Calculated properties

Within GGA-PBE, ordered PtGe$_{0.5}$Si$_{0.5}$ [#14] is found to have an enthalpy of formation of -0.6 eV atom⁻¹.
Within r²SCAN, CdO$_6$Sr$_2$Te [#12] (remark: doubtful: it includes the strain energy of another functional's geometry) is found to have an enthalpy of formation of -2.2 eV atom⁻¹.
Within GGA-PBEsol, Co$_3$NiRu$_2$Ta$_2$ [#12] is found to have an enthalpy of formation of -0.2 eV atom⁻¹.
Within optB88-vdW, Bi$_3$Ga$_2$In [#156] is found to have an enthalpy of formation of 0.0 eV atom⁻¹.
As$_2$B$_3$Ga$_3$Sb$_4$ [#8] was studied in SCAN (remark: doubtful: it includes the strain energy of another functional's geometry), where its enthalpy of formation equals 0.1 eV atom⁻¹.
Within GGA-PBE, Er$_2$Fe$_2$GeSe$_8$ [#36] is found to have an enthalpy of formation of -1.0 eV atom⁻¹.
Within LAK, Mo$_2$S$_3$Se$_3$Ta [#156] (remark: doubtful: it includes the strain energy of another functional's geometry) is found to have an enthalpy of formation of -0.8 eV atom⁻¹.
Within GGA-PBEsol, GeO$_8$SiZn$_4$ [#82] is found to have an enthalpy of formation of -1.8 eV atom⁻¹.
Within GGA-PBEsol, CInTaZr [#187] is found to have an enthalpy of formation of -0.6 eV atom⁻¹.
Ba3SnTi2O9 [Cmm2] was studied in GGA-PBEsol, where its enthalpy of formation equals -2.9 eV atom⁻¹.
Measurements on GeO2 (P42/mnm) find a formation enthalpy of -580.1 kJ/mol (298.15 K). Within SCAN, argutite (GeO$_2$) (remark: doubtful: it includes the strain energy of another functional's geometry) is found to have an enthalpy of formation of -1.9 eV atom⁻¹.
Within PBE+U, Cd3RhCrO6 [R-3c] is found to have an enthalpy of formation of -1.4 eV atom⁻¹.
Within GGA-PBEsol, CdSSnTe [#156] is found to have an enthalpy of formation of -0.3 eV atom⁻¹.
Within PBE+U, FeZnGeO4 [Pnma] is found to have an enthalpy of formation of -1.9 eV atom⁻¹.
Within GGA-PBE, In3P2Sb [C2221] is found to have an enthalpy of formation of -0.2 eV atom⁻¹.
Within LDA, Sn2CdO3 [P4/nmm] is found to have an enthalpy of formation of -1.1 eV atom⁻¹.
ordered Sn$_{0.2}$Si$_{0.8}$C [#119] was studied in r²SCAN (remark: doubtful: it includes the strain energy of another functional's geometry), where its enthalpy of formation equals -0.1 eV atom⁻¹.
C$_3$GePb$_4$ [#156] was studied in LDA, where its enthalpy of formation equals 1.3 eV atom⁻¹.
Within r²SCAN, HgS$_3$Te$_3$Zn$_5$ [#156] is found to have an enthalpy of formation of -0.6 eV atom⁻¹.
Within PBE+D3(BJ), TaNb3S8 [P-6m2] is found to have an enthalpy of formation of -1.2 eV atom⁻¹.
N$_3$W$_2$Zr [#156] was studied in PET-OMAD-S (machine-learned potential), where its enthalpy of formation equals -0.5 eV atom⁻¹.
Within PET-OMat-S (machine-learned potential), Mn2RhCoGe2 [P-6m2] is found to have an enthalpy of formation of -0.2 eV atom⁻¹.
Co$_3$Ge$_4$Pd [#6] was studied in PET-OMat-S (machine-learned potential), where its enthalpy of formation equals -0.3 eV atom⁻¹.
Within MACE-MPA-0 (machine-learned potential), Ge$_7$Ta$_6$W [#12] is found to have an enthalpy of formation of 0.0 eV atom⁻¹.
Within PET-OMat-S (machine-learned potential), ordered Cd$_{0.25}$Zn$_{0.75}$Te [#8] is found to have an enthalpy of formation of -0.5 eV atom⁻¹.
CdIn$_2$Se$_4$ [#40] was studied in PBE+D3(BJ) (remark: doubtful: it includes the strain energy of another functional's geometry), where its enthalpy of formation equals -0.5 eV atom⁻¹.
ordered Ge$_{0.25}$Si$_{0.75}$ [#115] was studied in r²SCAN, where its enthalpy of formation equals 0.0 eV atom⁻¹.
monoclinic GaInO$_3$ [#12] was studied in GGA-PBE, where its enthalpy of formation equals -1.6 eV atom⁻¹.
Li3CoAs2O8 [P21/c] was studied in PBE+U, where its enthalpy of formation equals -1.9 eV atom⁻¹.
Within LDA, AsGa$_4$P$_2$Sb [#8] is found to have an enthalpy of formation of -0.3 eV atom⁻¹.
AlAs$_3$Ga$_2$ [#44] was studied in MACE-MPA-0 (machine-learned potential), where its enthalpy of formation equals -0.4 eV atom⁻¹.
CuInO2 [P4mm] was studied in LDA (remark: doubtful: it includes the strain energy of another functional's geometry), where its enthalpy of formation equals -0.9 eV atom⁻¹.